Formula, Symmetry, System, Functional, Remark, Result, lab value
Ca4Rh3H12 (calcium rhodium hydride), Im-3m, "N(H) defect (1-fold site), 1 in 24", r²SCAN, doubtful, N(E) within ~0.4 eV of EF 0.088 states/eV per atom, -
Pt-Ni-Al compound Pt6Ni2Al, -, "thin (001)-oriented layer, about 8 Å thick (on the ordered crystal's own axes)", LDA, -, electron work function 5.62 eV, -
ordered Mg0.5Hg0.5S, Cm, "(010) slab, 3.8 Å film", HSE06, -, electron affinity 3.44 eV, -
HfNb2V3N6 (hafnium niobium vanadium nitride), P3m1, "neutral Hf(V) defect (site 2 of 3), 48-atom cell", r²SCAN, -, average nearest-neighbor outward relaxation at the defect site 0.074 Å; maximum atomic displacement in the host lattice 0.080 Å, -
ilmenite-type zinc metasilicate, -, "W(Si) defect, 1 in 8", r²SCAN, -, ΔE_sub 4.80 eV, -
B20 NiSi, P213, "Sn substituting for Si, 1 in 16", r²SCAN, -, ΔE_sub 1.65 eV, -
MnCoTe2, P-4m2, "sheet, 1 layer", rVV10+SOC, "doubtful: the cells may be in different spin or electronic states, so their differences needn't come from the stated change", magnetization M 0.90 μ_B/atom, -
Sn3S3Se2Te, P1, "Bi substituting for Te, 1 in 4", r²SCAN+D3(BJ)-ATM, doubtful: it includes the strain energy of another functional's geometry, ΔE_sub 0.79 eV, -
MgLuScB6 (magnesium lutetium scandium boride), P-6m2, -, HSE06, -, polycrystalline shear wave velocity 5.714 km/s; ΘD (elastic) 857.0 K, -
Ti2TaGe (titanium tantalum germanide), P4/mmm, "(110) slab, 9.4 Å film", PBEsol, -, electron work function 4.53 eV, -
Sc4CNSe2, P2/m, "neutral v(Sc) defect (next to 2 C and 1 N), 32-atom cell", r²SCAN, -, average nearest-neighbor outward relaxation at the defect site 0.196 Å; maximum atomic displacement in the host lattice 0.218 Å, -
Zr-Au-Cu compound Zr3Au3Cu2, P-62m, -, SevenNet-l3i5 (machine-learned potential), doubtful: it relaxed to a cell whose proportions differ from the given one's by over 8%, E_form -0.41 eV atom⁻¹, -
AgNiPtO4 (silver nickel platinum oxide), Imma, "neutral v(Ni) defect, 28-atom cell", HSE12s, -, M_tot per cell 6 Bohr magnetons; largest single-site spin moment (m_max) 1.376 Bohr magnetons, -
Cd3Hg3S2Te4, Pm, "neutral Cu(i) defect, 24-atom cell", r²SCAN, -, maximum atomic displacement in the host lattice 0.480 Å, -
RbCuH2 (rubidium copper hydride), Fd-3m, -, PBEsol, -, ΘD (elastic) 322.7 K, -
ordered Cs0.75Rb0.25Br, I4/mmm, "Na(Rb) defect, 1 in 5", LDA, doubtful: it includes the strain energy of another functional's geometry, ΔE_sub 0.82 eV, -
Mn-Ni-Al compound MnNi2Al3, -, "thin (110)-oriented layer, about 8 Å thick, with Ga for the outermost Al", LDA, -, electron work function 4.90 eV, -
CsMo3S3 (cesium molybdenum sulfide), P6_3/m, "(0001) slab, 8.8 Å film", LDA, -, VBM depth below vacuum 4.15 eV, -
La6SiP2Se3, C2/m, "neutral v(P) defect, 36-atom cell", PBEsol, -, N(E) within ~0.4 eV of EF 0.443 states/eV per atom, -
Pt-Cu compound Pt7Cu, Fm-3m, -, WC, -, N(E) within ~0.4 eV of EF 1.191 states/eV per atom, -
Ge3SeTe2, P3m1, "(11-20) surface, 10.2 Å film", PBEsol, -, specific surface energy 0.41 J m-2, -
CuAsO4, C2/c, "neutral Cu(As) defect, 36-atom cell", r²SCAN+D4, -, calculated largest energy gap near the Fermi level 0.505 eV; calculated energy of the lowest unoccupied state relative to the highest occupied state 0.505 eV, -
AuInBi, P63mc, "(11-20) surface, 4.5 Å film", rMS-RPBEl, -, electron work function 3.98 eV, -
D019 Fe3Ge, -, -, r²SCAN, -, M_tot per cell 43.02 Bohr magnetons; largest single-site spin moment (m_max) 2.477 Bohr magnetons, "ordered moment 2 μB (hexagonal kagome, Mn3Sn type, for Fe)"
Ta2IrCo2, P4/mbm, -, r²SCAN, -, atomic volume 13.8 Å³/atom, -
Ba-Pd-Zn compound BaPdZn2, R3m, "Hg(Zn) defect (site 2 of 2), 1 in 16", r²SCAN+SOC, -, N(E) within ~0.4 eV of EF 0.506 states/eV per atom, -
Hf-Mn-Ir compound Hf4Mn3Ir, Pmmm, -, SevenNet-0 (machine-learned potential), -, E_form -0.41 eV atom⁻¹, -
InMnGaF6, P312, -, r²SCAN, -, lattice parameter a 5.423 Å; unit-cell edge length c 5.829 Å, -
geikielite (magnesium metatitanate), R-3, "(10-11) slab, 4.2 Å film", HSE06, -, VBM depth below vacuum 6.33 eV, -
CuAu5Sn4, -, "(110) film, about 12 Å thick", PBEsol, -, electron work function 4.37 eV, -
Ti-Pt-Au compound TiPtAu, I4mm, "(110) slab, 7.1 Å film", LDA, doubtful: it includes the strain energy of another functional's geometry, specific surface energy 2.03 J m-2, -
BaPd3Ga2, P6/mmm, "Cd substituting for Ga, 1 in 12", r²SCAN+SOC, -, N(E) within ~0.4 eV of EF 0.298 states/eV per atom, -